Mg4PAsI2 (space group P2/m, No. 10) | HSE06 | bulk elastic modulus 45 GPa
K2MgGeSe3S (space group Cm, No. 8) | vdW-DF2 | E_f -1.2 eV per atom
In3P2 (space group P-3m1, No. 164) | PBEsol | min. optical phonon freq. at Γ (imag. as negative) 72.75 1/cm
GaAl4BAs6 (space group Cm) | PET-MAD-S 1.6 (machine-learned potential) | Debye temperature Θ_D from the average sound velocity 398.9 K
Ca2SnGeS4 (space group P2/m) | LDA (remark: doubtful: it includes the strain energy of another functional's geometry) | E_f -1.3 eV per atom
ordered Sn0.25Ge0.25Si0.5O2 (space group P2/m, No. 10) | WC | theoretical band gap 2.6 eV
β1-Cu3Al (space group Fm-3m, No. 225) | PBEsol | bulk elastic modulus 154 GPa
FeNi2Te3 (space group R-3c, No. 167) | PBEsol | atomic volume 17 Å³/atom
Cd3NCl2I (space group Pm, No. 6) | r²SCAN+rVV10 | electron band mass 0.21 m₀
SrInAlTe2Se2 (space group Pnc2, No. 30) | PBEsol | bulk elastic modulus 27 GPa
Ca3Be2Cu2As4 (space group P-3m1, No. 164) | r²SCAN | min. optical phonon freq. at Γ (imag. as negative) 57.30 1/cm
half-Heusler ZrRuTe | PBEsol | atomic volume 20 Å³/atom
ordered CuGa0.5Al0.5Se2 (space group I-4, No. 82), cell parameters taken from Cu2GaAlS4 | r²SCAN | low-frequency dielectric constant 9
HgCd2S3 (space group I-4m2, No. 119) | r²SCAN | atomic volume 26 Å³/atom
AlInO2 (space group I4mm) | HISS | largest normal-mode wavenumber at the simulation cell's Brillouin-zone center 732.7 1/cm | mixing energy relative to InO and AlO in the I4/mmm structure -23.47 meV per atom
Ti2Te (space group P6_3/mmc, No. 194) | r²SCAN | min. optical phonon freq. at Γ (imag. as negative) 75.61 1/cm
Hf2Zr2O (space group P4/mmm, No. 123) | PBEsol | elastic modulus C33 216.7 GPa | elastic modulus C44 87.91 GPa | Voigt-Reuss-Hill Poisson ratio ν_VRH 0.276 | isotropic aggregate V_P 4.848 km/s | S-wave velocity of the polycrystalline material 2.697 km/s | Debye temperature Θ_D from the average sound velocity 341.7 K
Ta2MoAlN2 (space group P4/nmm, No. 129) | r²SCAN | atomic volume 12 Å³/atom
Cu9Sn2Rh (space group Immm, No. 71) | PBEsol | bulk elastic modulus 145 GPa
YN (yttrium mononitride) (space group P6_3/mmc, No. 194) | PET-OMat-S (machine-learned potential) | atomic volume 17 Å³/atom [observed: YN (Fm-3m): volume = 14.65 Å³/atom (diffraction)]
zinc-blende gallium(III) nitride (space group F-43m, No. 216), under uniaxial strain of +3% in the [111] direction | PBEsol | energy difference ΔE with respect to the unstrained lattice 10.67 meV per atom | uniaxial normal stress (compression negative) 10.51 GPa
CaLa3Cd4Si4 (space group C2/m, No. 12) | MACE-MPA-0 (machine-learned potential) (remark: doubtful: the cell and its end members may not have kept one structure) | mixing energy relative to LaCdSi and CaCdSi in the P63/mmc structure -2.742 meV per atom
TiCuGeSi (space group P4/nmm, No. 129) | PBEsol | atomic volume 14 Å³/atom
YScCu2Si2 (space group Imm2) | r²SCAN | E_f -0.7 eV per atom